DFT results

Rh<sub>2</sub>PtAl<sub>3</sub> (P4/mmm, tetragonal)
functional: DFT-PBEsol
enthalpy of formation: -1.03 eV atom⁻¹

NbWSe<sub>2</sub>Te<sub>2</sub> (P3m1, trigonal)
functional: r2SCAN+rVV10
theoretical density: 7.961 g/cm³
mean nearest-neighbour distance: 2.633 Å
lattice parameter along the a axis: 3.493 Å
lattice parameter c: 13.62 Å
average distance from the Nb site to its 6 nearest neighbors: 2.685 Å

LaMo<sub>2</sub>Sn<sub>2</sub>C (P4/mmm, tetragonal)
functional: DFT-PBEsol
min. optical phonon freq. at Γ (imag. as negative): 38.47 cm-1

BaZnO<sub>2</sub> (Cmcm, orthorhombic), +3% (010) biaxial strain, out-of-plane dimension fixed
functional: DFT (r2SCAN)
computed band gap: 2.56 eV

YScCu2O2S2 (P4mm)
functional: DFT (r2SCAN)
theoretical density: 5.153 g/cm³
mean nearest-neighbour distance: 2.244 Å
lattice parameter along the a axis: 3.720 Å
lattice parameter c: 8.313 Å
average distance from the S site to its 4 nearest neighbors: 2.390 Å

Ga4PAsSb2 (R3m), at 3 GPa
functional: r2SCAN+rVV10
electronic density of states near the Fermi level (within about 0.2 eV): 0.017 states/eV per atom

GaNbO<sub>4</sub> (C2/m, monoclinic)
functional: PET-MAD-S 1.6 (machine-learned potential)
cell volume per atom: 12.5 Å3/atom
experimental value: GaNbO4 (C2): volume 12.59 Å³/atom (diffraction)

Cu<sub>2</sub>YGaS<sub>4</sub> (I-4, tetragonal)
functional: DFT (r2SCAN)
cell volume per atom: 20.8 Å3/atom

Ge<sub>6</sub>SiC (R3m, rhombohedral), uniaxial strain ε = +1% along [0001]
functional: DFT-PBEsol
cell volume per atom: 19.8 Å3/atom

ordered CuInS<sub>0.5</sub>TeSe<sub>0.5</sub> (P1, triclinic)
functional: PET-MAD-S 1.6 (machine-learned potential)
B<sub>0</sub>: 55 GPa

Rb<sub>2</sub>Cs<sub>2</sub>HgP<sub>2</sub> (R-3m, rhombohedral)
functional: DD-RSH-CAM
computed smallest valence-to-conduction band gap at the same k-point: 2.062 eV

Mg2AlNO2 (Cmc21)
functional: DFT (r2SCAN)
cell volume per atom: 11.4 Å3/atom